Computed values

formula & symmetry & case & observed & functional & remark & result \\
\hline
HfVO$_{4}$ & P2$_{1}$/c & - & - & HISS & - & largest atomic spin magnetic moment 0.848 Bohr magnetons \\
Sn$_{5}$S$_{6}$ & C2/m & (010) facet, 16.9 Å thick & - & GGA-PBEsol & - & work function Φ 4.81 eV \\
Ta$_{2}$NbVN$_{4}$ & Pmm2 & neutral Nb vacancy, 32-atom supercell & - & GGA-PBEsol & - & N(E) within ~0.4 eV of E$_{F}$ 0.293 states/eV per atom; spin polarisation near the Fermi level 1.33 %; net magnetic moment of the simulation cell (spin only) 0.395 Bohr magnetons; largest atomic spin magnetic moment 0.201 Bohr magnetons \\
Hf$_{2}$TiSnZn$_{2}$N$_{2}$ & Amm2 & - & - & SOGGA11 & - & N(E) within ~0.4 eV of E$_{F}$ 0.575 states/eV per atom \\
Ba$_{4}$HfZrO$_{8}$ & Cmmm & - & - & HSE & - & calculated VBM–CBM gap 4.82 eV \\
Ag$_{2}$SeO$_{4}$ & Fddd & - & volume 14.60 Å³/atom (diffraction) & r²SCAN & - & mean atomic volume 14.7 Å^3/atom \\
trirutile-type MgBi$_{2}$O$_{6}$ & - & Zr on the Bi site, sublattice concentration 1/8 & - & HSE & - & energy of substitution -5.76 eV \\
Sr$_{3}$AuIn$_{3}$Ge$_{2}$ & P31m & neutral In on the Ge site, 27 atoms per supercell, pure elements as reference & - & GGA-PBEsol & - & defect formation enthalpy ΔH$_{f}$ 0.66 eV \\
CsClF$_{2}$ & Pnnm & neutral F vacancy, 32-atom supercell & - & GW (G0W0@r²SCAN) & doubtful & calculated largest spacing between adjacent energy levels near the Fermi level 5.777 eV \\
Al & I4/mmm & Pb substituting for Al, 1 in 36 & - & r²SCAN & - & energy of substitution 1.80 eV \\
α-SnS & Pnma & - & electron mass 0.45 m_e (density-of-states, approximate) & rev-vdW-DF2 & doubtful & electron effective mass 0.18 m₀ \\
Sn$_{5}$SSe$_{4}$ & C2/m & (100) facet, 12.1 Å thick & - & GGA-PBEsol & doubtful: the cells may differ in a second way, such as a distortion that only some of them made, so their differences needn't come from the stated change & specific surface energy 0.28 J/m² \\